Within DFT-r2SCAN, GaHf2SbO8 [Immm, No. 71] is found to have a r2SCAN-calculated ε_inf of 4.19.

Within r2SCAN+rVV10, K5Se3 [I4/m, No. 87] is found to have a calculated Kane energy at the minimum direct band gap of 0.00 eV.

Within DFT-HSE06, LiBaMgInTe3 [R3m, No. 160] is found to have a calculated Eg^dir of 1.75 eV and a calculated band-gap energy (incl. SOC) of 1.62 eV.

Within DFT-r2SCAN, Al2TiSn3Ta2O16 [P2, No. 3] is found to have a K0 of 216 GPa.

Sc3Re2Ge3 [P63/mcm, No. 193] was studied in DFT-r2SCAN, where its ρ equals 8.87 g/cc, its decomposition energy (negative if stable) equals 116 meV/atom, its crystal binding energy relative to isolated atoms equals 5.41 eV per atom and its density of states at the Fermi level equals 0.59 per eV per atom.

Ta2O3F3 [R-3m, No. 166] (wavelength: 633, thickness: 10) was studied in DFT-r2SCAN, where its smallest principal value of ħω_p equals 2.97 eV, its ratio of the second-largest to the largest principal plasma energy equals 1, its optical transmission window width above the lowest-energy plasmon equals 2.61 eV, its reflectivity R(λ = 633 nm) equals 46 %, its plasmonic quality factor −ε1/ε2 at 633 nm equals 0.19 and its CIE 1976 lightness (L*) equals 38.

ZnAl2SiN4 [P-42m, No. 111] was studied in DFT-r2SCAN, where its r2SCAN-calculated ε_inf equals 4.58.

Within r2SCAN+rVV10, the (100) face of LiHgAsS4 [I-4, No. 82] is found to have an ionization potential of 6.04 eV.

Within r2SCAN+rVV10, Ta3As2 [I4/mmm, No. 139] is found to have a K0 of 117 GPa.

Within r2SCAN+U, Pb2ZnMoO6 [Imm2, No. 44] is found to have a ρ of 7.94 g/cc.

Within DFT-r2SCAN, low-temperature monoclinic BaBiO3 [P21/c, No. 14] (temperature: 300) is found to have a c-axis lattice thermal conductivity at 300 K from the Boltzmann transport equation with r2SCAN of 1.02 W/(m·K). Experimentally, BaBiO3 (C2/m) has a thermal conductivity of 1.2 W/(m K) (polycrystal, 300 K, steady state).

Within DFT-r2SCAN, the (118) face of Nb3W [Cmme, No. 67] is found to have a surface formation energy of 2.51 J m-2.

Within DFT-HSE06, ScZr2TaO8 [P-1, No. 2] is found to have a calculated band-gap energy of 4.88 eV.

Within DFT-r2SCAN, the (10-11) face of ThAu2Sn [P63/mmc, No. 194] is found to have a work function of 3.61 eV.

EuPd3Se4 [Pm-3n, No. 223] was studied in DFT-r2SCAN, where its K0 equals 89 GPa.

Within DFT-r2SCAN, Cs2HgCd2Te3S [C2] (no spin) is found to have a ΔEf of -0.83 eV per atom.